DFT results

We ran r2SCAN on Ca3(SeO4)(TeO3)2 in P21 and found that its electron mass (at 6° from the normal to the ab plane) is 1.4 m_e, its electron mass (at 6° from a) is 3.0 m_e and its electron mass (along b) is 3.3 m_e. When Bi10O12(SeO4)3 in C2 is calculated with r2SCAN, the electron mass (along b) is 0.59 m_e, the electron mass (at 28° from [101]) is 0.72 m_e and the electron mass (at 23° from [10−1]) is 2.6 m_e. When SrCe2PN5 in I4/mcm is calculated with r2SCAN, the electron mass (in the ab plane) is 11 m_e and the electron mass (along c) is 8.5 m_e. When AgIn5S8 in P-42m is calculated with r2SCAN+rVV10, the electron mass (in the ab plane) is 0.21 m_e and the electron mass (along c) is 0.22 m_e. Experimentally, AgIn5S8 (alloy, Fd-3m) has an electron mass of 0.2 m_e (fit to temperature-dependent Hall data).